[DFT (r2SCAN)] GaIr2O6 (space group Cmmm, orthorhombic): volume = 10 Å³ per atom
[DFT (r2SCAN)] Al2Cr3O12 (space group R-3): volume = 14 Å³ per atom
[DFT (r2SCAN)] NaYMnWO6 (space group P-1, triclinic): volume = 12 Å³ per atom
[DFT (r2SCAN)] YAlO3 perovskite: volume = 10 Å³ per atom [lab value: YAlO3 (P63/mmc): volume = 12.34 Å³/atom (diffraction)]
[DFT (r2SCAN)] RhZnAl2 (space group Cmme): volume = 14 Å³ per atom
[r2SCAN+rVV10] Sr7Sn10As12 (space group C2/m): volume = 28 Å³ per atom
[DFT (r2SCAN)] Cu11Au7Si2 (space group P4/mmm, tetragonal): volume = 14 Å³ per atom
[DFT (r2SCAN)] Cs3KCo2W2N7 (space group Cmcm, orthorhombic): volume = 20 Å³ per atom
[DFT (r2SCAN)] Li2YCuP2 (space group P3m1): volume = 15 Å³ per atom
[DFT (r2SCAN)] RbKSi4O9 (space group P-1, triclinic): volume = 18 Å³ per atom
[r2SCAN+rVV10] Ta8Mo4AsSe23 (space group Cm, monoclinic): volume = 22 Å³ per atom
[r2SCAN+D4] LiBiCuSbS4 (space group Pmn21): volume = 22 Å³ per atom
[DFT (r2SCAN)] Ni24Zn8N7 (space group Pm-3m): volume = 10 Å³ per atom
[hybrid DFT (HSE06)] Zn3Sb2O3F6 (space group I-43m): volume = 21 Å³ per atom
[DFT (r2SCAN)] Ti8P9 (space group P63/mmc, hexagonal): volume = 16 Å³ per atom
[r2SCAN+rVV10] PtCuZnGa (space group F-43m, cubic): volume = 14 Å³ per atom
[DFT (r2SCAN)] NiHf7O16 (space group P1, triclinic), spin polarisation off: volume = 11 Å³ per atom
[DFT (r2SCAN)] IrPd4Sb5 (space group C2/c, monoclinic): volume = 20 Å³ per atom
[r2SCAN+rVV10] Sn2GeS3 (space group Pmn21, orthorhombic): volume = 23 Å³ per atom
[DFT (r2SCAN)] Dy2O2Se (space group P-3m1, trigonal): volume = 17 Å³ per atom
[DFT (r2SCAN)] Ca2CdO3 (space group Fddd, orthorhombic): volume = 13 Å³ per atom
[PBE0] Cs3YI6 (space group P21/c, monoclinic): volume = 55 Å³ per atom
[r2SCAN+U] Mn2WO6 (space group P42/mnm, tetragonal): volume = 11 Å³ per atom
[DFT (r2SCAN)] CaAl2ThO6 (space group P21/m, monoclinic): volume = 10 Å³ per atom